Computed values

trigonal potassium yttrium niobium oxide K3YNb2O8 in P-3m1 by AM05 → directionally averaged hole effective mass (harmonic mean) 3.123 m_0
GaCl in Cmcm, +1.6% uniaxial strain along [001] by PET-OMat-S+D3(BJ) (machine-learned potential) (remark: doubtful: it relaxed to a cell whose proportions differ from the given one's by over 8%) → lowest q = 0 optical phonon frequency ν_opt (minus sign if imaginary) 61.76 cm-1
trigonal GaAlSeS in P3m1, (0001) in-plane biaxial strain of -3% by DFT-LDA → calculated energy gap 1.29 eV
monoclinic PbZn3Se2STe in Cm by r2SCAN meta-GGA → lowest q = 0 optical phonon frequency ν_opt (minus sign if imaginary) 54.62 cm-1
tetragonal RhCu2Ga intermetallic in P4/mmm, under uniaxial strain of +2% in the [110] direction by DFT (PBEsol) → D(E) averaged from about 0.2 eV below to about 0.2 eV above E_F 0.242 states/eV per atom, average electron speed at the Fermi level 6.371 10⁵ m/s, E_strain 3.798 meV/atom, σ_uniaxial (tensile > 0) 4.630 GPa
rhombohedral barium calcium selenide Ba4CaSe5 in R-3m by DFT-LDA → formation enthalpy -2.06 eV/atom
monoclinic Au5Sn intermetallic in C2/m by r2SCAN meta-GGA → D(E) averaged from about 0.2 eV below to about 0.2 eV above E_F 0.262 states/eV per atom
SiAs in I4mm by r²SCAN+rVV10 → calculated energy gap 0.00 eV; vs experiment: SiAs (C2/m): band gap 1.45 eV (powder, diffuse reflectance)
tetragonal Ba2SrLa3Ca6 intermetallic in I4mm, (110) in-plane biaxial strain of +3% by HISS → calculated energy gap 0.00 eV
tetragonal calcium platinum manganese silicide CaPtMnSi2 in I-4m2 by PET-OMat-S (machine-learned potential) (remark: without LO-TO splitting) → maximum zone-center phonon frequency (no LO-TO splitting) 376 cm-1
tetragonal hafnium diantimonide (HfSb2) in I4/mcm by vdW-DF-C09 → D(E) averaged from about 0.2 eV below to about 0.2 eV above E_F 0.235 states/eV per atom
trigonal silver rubidium gallium fluoride AgRb2GaF6 in P-3m1 by DFT-LDA → calculated energy gap 2.79 eV